Calculated properties

According to r²SCAN+D3(BJ)-ATM, Cu substituting for Zn (site 2 of 7) in MgZn7S4Se4 (P1) (1 in 14) (remark: doubtful) has a net spin moment of the cell of 0.282 μB and a largest spin moment on one atom of 0.104 μB.
According to PBEsol, a N-on-O substitution (N<sub>O</sub>) in CaWO<sub>4</sub> (I4<sub>1</sub>/amd) (substituted fraction x = 1/24) has a substitution energy of 5.3 eV.
At the HSE06 level, the (110) surface of Y<sub>5</sub>NiAu<sub>4</sub> (P4/mmm) (film 5.0 angstroms in thickness) shows a work function of 3.2 eV.
At the optB88-vdW level, the (11-20) surface of KLiPdCl<sub>6</sub> (P312) (film 9.4 angstroms in thickness) (remark: doubtful: it includes the strain energy of another functional's geometry) shows a surface energy of 0.4 J/m².
According to LDA, the (100) surface of SrIrCoB<sub>2</sub> (I-4m2) (film 5.6 angstroms in thickness) has a work function of 4.3 eV.
According to TASK, pyrochlore-type In<sub>2</sub>Si<sub>2</sub>O<sub>7</sub> has a theoretical widest gap near the Fermi level of 3.582 eV and a theoretical gap between filled and empty levels of 3.582 eV.
At the B1WC level, La<sub>3</sub>NiInSbS<sub>6</sub> (P1) (dopants far apart) (remark: doubtful) shows a theoretical widest gap near the Fermi level of 1.015 eV.
At the HSE06 level, a neutral Ti-on-Pd antisite in TiPdNi4 (F-43m) (24-atom cell, from the pure elements) (remark: doubtful: it includes the strain energy of another functional's geometry) shows a formation energy of -0.7 eV.
At the r2SCAN level, the (11-20) surface of KTlAu2Te2 (P-3m1) (4.7 Å film) shows a surface energy of 0.2 J/m².
According to r2SCAN, the (110) surface of Au<sub>4</sub>Si (I-42m) (film 4.0 angstroms in thickness) has a density of states within about 0.2 eV of the Fermi level of 0.207 states/eV per atom.
According to r2SCAN, a neutral In-on-Ag antisite defect (In<sub>Ag</sub>) in Au<sub>3</sub>Ag<sub>2</sub>In (P-6m2) (24-atom simulation cell) has a density of states within about 0.4 eV of the Fermi level of 0.271 states/eV per atom.
At the PBEsol+D3(BJ) level, the (001) surface of rock-salt InAs (Fm-3m) (11.3 Å film) (remark: doubtful) shows a density of states within about 0.2 eV of the Fermi level of 0.531 states/eV per atom.
According to HSE06+D3(BJ), VPtS<sub>2</sub>Se<sub>2</sub> (C2/m) has a largest spin moment on one atom of 1.344 μB.
At the HISS level, a neutral H vacancy (V<sub>H</sub>) in LiPdH (P4/mmm) (48-atom simulation cell) shows a density of states within about 0.4 eV of the Fermi level of 0.102 states/eV per atom.
According to HSE06, post-perovskite MgGeO<sub>3</sub> (Cmcm) has a theoretical band gap of 4.8 eV. When MgGeO3 (Pbca) is measured, the optical gap is 5.68 eV (polycrystal, 295 K, diffuse reflectance).
At the PBEsol level, Mo<sub>2</sub>Si (P-31m) shows a formation energy of 0.3 eV per atom.
At the HISS level, the (100) surface of VIr5 (Cmmm) (7.6 Å film) shows a work function of 5.4 eV.
According to r²SCAN+SOC, the (0001) surface of PtPd3Bi8 (R-3) (3.9 Å film) (remark: doubtful: it includes the strain energy of another functional's geometry) has a surface energy of 0.3 J/m².
According to r2SCAN, the (101) surface of La2Sc4Ge3O2 (I4/mmm) (8.4 Å film) has a surface energy of 1.2 J/m².
At the r²SCAN+SOC level, the (10-10) surface of PdPtGe (P6<sub>3</sub>mc) (film 10.6 angstroms in thickness) (remark: doubtful: it includes the strain energy of another functional's geometry) shows a surface energy of 1.8 J/m².
At the PBEsol level, LaTaGe (P4/nmm) shows a volume of 23 Å³ per atom.
According to HSE06, the (10-10) surface of MgZn2-type TiZn<sub>2</sub> (film 13.0 angstroms in thickness) (remark: doubtful: it includes the strain energy of another functional's geometry) has a surface energy of 1.6 J/m².
According to HISS, the (11-20) surface of BaMgAsH (P3m1) (film 4.5 angstroms in thickness) has a theoretical band gap of 2.1 eV.
At the r2SCAN level, a neutral Si vacancy (V<sub>Si</sub>) (site 2 of 3) in La<sub>2</sub>Au<sub>3</sub>AgSi<sub>4</sub> (P-4m2) (30-atom simulation cell) shows a density of states within about 0.4 eV of the Fermi level of 0.342 states/eV per atom.
At the PBEsol level, a (11-20) thin film of Sc<sub>2</sub>SiS (approx. thickness: 7 Å, orientation: {110} (parent cubic basis), substitution: Y for outermost Sc) shows a theoretical band gap of 0.0 eV.
According to r2SCAN, the (010) surface of AlCu (P2<sub>1</sub>/m) (film 11.9 angstroms in thickness) has a work function of 4.7 eV.
At the PET-OMat-S (machine-learned potential) level, a Mn-on-Sc substitution (Mn<sub>Sc</sub>) in ScCu<sub>3</sub>Ga<sub>2</sub> (P6<sub>3</sub>/mmc) (substituted fraction x = 1/6) shows a substitution energy of 1.7 eV.
According to HSE06, the (100) surface of BeCd2SeTe2 (Imm2) (8.4 Å film) has a surface energy of 0.2 J/m².
At the PBEsol level, the (11-20) surface of ordered Sn<sub>0.25</sub>Ge<sub>0.75</sub>Se<sub>0.75</sub>Te<sub>0.25</sub> (R3m) (film 6.1 angstroms in thickness) shows an electron affinity of 4.3 eV.
According to HSE06, a monoclinic Pb3SSeTe(110) slab (P21/m) (t_film = 7.7 Å) has an ionization energy of 5.0 eV.
At the r²SCAN+SOC level, the (010) surface of ordered CdS<sub>0.75</sub>Se<sub>0.25</sub> (Pmn2<sub>1</sub>) (film 14.4 angstroms in thickness) (remark: doubtful: it includes the strain energy of another functional's geometry) shows a surface energy of 0.4 J/m².
According to HSE06, a (100) thin film of CoCu<sub>2</sub>Al<sub>4</sub> (thickness t ≈ 12 Å (ordered-cell indices), In substitution at the outermost Al sites) has a theoretical band gap of 0.0 eV.